{"formula": "HfTi3B8 (hafnium titanium boride)", "sg": "P6/mmm, No. 191", "xc": "MS2", "D(E) averaged from about 0.4 eV below to about 0.4 eV above E_F [states/eV per atom]": 0.128}
{"formula": "ZrTiC2 (zirconium titanium carbide)", "sg": "P4/mmm, No. 123", "xc": "WC", "D(E) averaged from about 0.4 eV below to about 0.4 eV above E_F [states/eV per atom]": 0.169}
{"formula": "AgIr intermetallic", "sg": "P4/mmm, No. 123", "xc": "GGA-PBEsol", "D(E) averaged from about 0.4 eV below to about 0.4 eV above E_F [states/eV per atom]": 1.320, "DOS spin polarization near E_F [%]": -4.82, "largest single-site spin moment (m_max) [μ_B]": 0.327}
{"formula": "cubic CoSe2", "xc": "GGA-PBEsol", "D(E) averaged from about 0.4 eV below to about 0.4 eV above E_F [states/eV per atom]": 0.716, "G_H [GPa]": 81.34, "E_Hill [GPa]": 201.8, "elastic constant C11 [GPa]": 268.5, "elastic constant C12 [GPa]": 60.11, "elastic constant C44 [GPa]": 68.86}
{"formula": "ScTiRu2 intermetallic", "sg": "P4/mmm, No. 123", "xc": "GGA-PBE", "D(E) averaged from about 0.4 eV below to about 0.4 eV above E_F [states/eV per atom]": 0.527}
{"formula": "Ti3NbH8 (titanium niobium hydride)", "sg": "Pm-3m, No. 221", "xc": "GGA-PBE", "D(E) averaged from about 0.4 eV below to about 0.4 eV above E_F [states/eV per atom]": 0.447}
{"formula": "AlB2-type VB2", "xc": "r2SCAN meta-GGA", "D(E) averaged from about 0.4 eV below to about 0.4 eV above E_F [states/eV per atom]": 0.362}
{"formula": "B2 ScRu", "xc": "DFT-LDA", "D(E) averaged from about 0.4 eV below to about 0.4 eV above E_F [states/eV per atom]": 0.876}
{"formula": "LuTi3H8", "sg": "Pm-3m", "xc": "GGA-PBE", "D(E) averaged from about 0.4 eV below to about 0.4 eV above E_F [states/eV per atom]": 0.428, "G_H [GPa]": 38.53, "E_Hill [GPa]": 104.8, "highest Γ-point phonon frequency of the simulation cell [cm^-1]": 1278, "mixing energy relative to LuH2 and TiH2 in the Fm-3m structure [meV atom⁻¹]": 36.68, "Poisson's ratio (Voigt–Reuss–Hill average)": 0.360}
{"formula": "rock-salt YS", "xc": "GGA-PBEsol", "D(E) averaged from about 0.4 eV below to about 0.4 eV above E_F [states/eV per atom]": 0.415, "G_H [GPa]": 47.59, "E_Hill [GPa]": 124.0, "elastic constant C11 [GPa]": 265.3, "elastic constant C12 [GPa]": 24.24, "elastic constant C44 [GPa]": 22.57, "experimental value": "shear modulus = 48.9 GPa (from the elastic constants, on a single crystal), Young's modulus = 125.5 GPa (single crystal, isotropic average of ultrasonic single-crystal elastic constants), C11 = 250 GPa, C12 = 20 GPa, C44 = 30 GPa"}
{"formula": "TaNbAl6", "sg": "Cmmm", "xc": "vdW-DF-cx", "D(E) averaged from about 0.4 eV below to about 0.4 eV above E_F [states/eV per atom]": 0.170, "highest Γ-point phonon frequency of the simulation cell [cm^-1]": 398.5, "mixing energy relative to TaAl3 and NbAl3 in the I4/mmm structure [meV atom⁻¹]": -1.058}
{"formula": "NiOs3Al4 intermetallic", "sg": "Im-3m, No. 229", "xc": "WC", "D(E) averaged from about 0.4 eV below to about 0.4 eV above E_F [states/eV per atom]": 0.615}